{"compound": "NiKNaF4", "space_group": "#107", "system": "+2.4% isotropic strain within the (001) plane", "method": "MACE-MPA-0 (machine-learned potential)", "cell volume per atom [Å3/atom]": 15.2}
{"compound": "BiNbO4", "space_group": "Pnna", "system": "+1.5% shear strain between [100] and [010]", "method": "WC", "average electron effective mass [mₑ]": 0.92}
{"compound": "ordered WS0.5Se1.5", "space_group": "#156", "system": "-2.4% isotropic strain within the (0001) plane", "method": "rev-vdW-DF2", "ΔE vs. the undeformed cell [meV/atom]": 18.46, "average in-plane stress (tensile positive) [GPa]": -6.341}
{"compound": "C5Si7", "space_group": "#156", "system": "6 GPa", "method": "GFN1-xTB (tight binding)", "calculated electronic band gap [eV]": 0.00}
{"compound": "Ni2ZrHfSi4", "space_group": "#6", "system": "+1.5% isotropic strain within the (001) plane", "method": "PET-OMat-S (machine-learned potential)", "cell volume per atom [Å3/atom]": 14.5}
{"compound": "BaAlGe", "space_group": "P-6m2", "system": "+2.25% biaxial strain in the (0001) plane", "method": "PET-OMAD-S (machine-learned potential)", "cell volume per atom [Å3/atom]": 28.4}
{"compound": "Ni8CoFe2Mn", "space_group": "#47", "method": "MACE-MPA-0 (machine-learned potential)", "compression modulus [GPa]": 195}
{"compound": "AlGaIn4Sb6", "space_group": "#156", "method": "PBEsol", "cell volume per atom [Å3/atom]": 32.7}
{"compound": "H4NiO2BrCl", "space_group": "#8", "method": "HSE06", "maximum site-projected spin moment [μB]": 1.687}
{"compound": "GaInO3", "space_group": "#62", "method": "r²SCAN+rVV10", "average electron effective mass [mₑ]": 0.21}
{"compound": "Ti2ZrHfO8", "space_group": "#25", "method": "r2SCAN", "formation enthalpy [eV per atom]": -3.42}
{"compound": "ordered Sn0.25Si0.75O2", "space_group": "#12", "system": "under uniaxial strain of -3% in the [010] direction", "method": "HSE06@PBE", "calculated minimum direct band gap [eV]": 5.715}
{"compound": "Si2As2O", "space_group": "Cmc21", "method": "PBE", "cell volume per atom [Å3/atom]": 21.0}
{"compound": "MgGaScO4", "space_group": "#160", "system": "+4.5% isotropic strain within the (10-10) plane", "method": "PBE", "unit-cell edge length c [Å]": 26.47, "theoretical density [g cm⁻³]": 3.957, "mean nearest-neighbor separation [Å]": 2.009, "smallest first-neighbour distance of oxygen [Å]": 1.915, "longest O bond length in the first coordination shell [Å]": 2.236, "relative change in the (10-10) interplanar spacing [%]": -3.962}
{"compound": "WGeSi", "space_group": "#107", "system": "6 GPa", "method": "PBEsol", "remark": "without LO-TO splitting", "top zone-centre optical mode [1/cm]": 384}
{"compound": "PtCoMn", "space_group": "#107", "system": "+0.5% isotropic strain within the (100) plane", "method": "SevenNet-0 (machine-learned potential)", "cell volume per atom [Å3/atom]": 13.2}
{"compound": "AlSb", "system": "-4.5% (001) biaxial strain, out-of-plane dimension fixed", "method": "PBE", "average electron effective mass [mₑ]": 0.30, "experimental value": "unstrained AlSb (zincblende, F-43m): electron mass 0.39 m_e (X minimum)"}
{"compound": "monoclinic WO3", "space_group": "#14", "system": "+4.5% isotropic strain within the (001) plane", "method": "PBE", "remark": "doubtful", "directionally averaged hole effective mass (harmonic mean) [mₑ]": 1.619}
{"compound": "CdPbSi", "space_group": "P63/mmc", "method": "PET-MAD-S 1.6 (machine-learned potential)", "stiffness matrix element C11 [GPa]": 23.16, "stiffness matrix element C12 [GPa]": 102.1, "stiffness matrix element C13 [GPa]": 35.52, "stiffness matrix element C33 [GPa]": 84.10, "stiffness matrix element C44 [GPa]": 1.60}
{"compound": "BZrN2Cl", "space_group": "I-4m2", "method": "LDA", "calculated minimum direct band gap [eV]": 2.865}
{"compound": "NbHf3O8", "space_group": "#25", "method": "MACE-MPA-0 (machine-learned potential)", "remark": "without LO-TO splitting", "top zone-centre optical mode [1/cm]": 694}
{"compound": "AlIrRuTi", "space_group": "#99", "system": "+2.4% isotropic strain within the (110) plane", "method": "r2SCAN", "lowest q = 0 optical phonon frequency ν_opt (minus sign if imaginary) [1/cm]": 125.1}
{"compound": "FeNi", "space_group": "#166", "method": "PET-OMat-S (machine-learned potential)", "cell volume per atom [Å3/atom]": 11.2, "experimental value": "FeNi (P4/mmm): volume 11.49 Å³/atom (diffraction)"}
{"compound": "MgZnSe2", "space_group": "R-3m", "system": "+2% uniaxial strain along [0001], other dimensions held", "method": "PBEsol", "calculated minimum direct band gap [eV]": 0.535}
{"compound": "ordered Sn0.25Si0.75", "space_group": "#51", "system": "under uniaxial strain of +4.5% in the [010] direction", "method": "GFN1-xTB (tight binding)", "ΔE vs. the undeformed cell [meV/atom]": 12.66, "uniaxial normal stress (compression negative) [GPa]": 3.529}
{"compound": "rock salt CsH", "space_group": "#225", "method": "rSCAN", "directionally averaged hole effective mass (harmonic mean) [mₑ]": 0.735}
{"compound": "MoO3", "system": "freestanding sheet, +1.6% equibiaxial in-plane strain", "method": "TPSS", "electron affinity χ [eV]": 6.45}
{"compound": "B3N2Sb", "space_group": "P-6m2", "method": "LAK", "remark": "doubtful: it includes the strain energy of another functional's geometry", "formation enthalpy [eV per atom]": 1.53}
{"compound": "RuSi", "space_group": "#198", "system": "constrained to the NiSi lattice", "method": "LDA", "calculated electronic band gap [eV]": 0.21, "experimental value": "unstrained RuSi (P213): band gap 0.31 eV (activated resistivity)"}
{"compound": "PdPt3GeSi3", "space_group": "#6", "method": "PET-OMat-S (machine-learned potential)", "formation enthalpy [eV per atom]": -0.59}
{"compound": "Si3N2P2", "space_group": "#11", "method": "PBEsol", "calculated electronic band gap [eV]": 0.00}
{"compound": "Sn2S3O12", "space_group": "R-3", "system": "-2% biaxial strain in the (0001) plane", "method": "HSE06@PBE", "calculated minimum direct band gap [eV]": 4.331}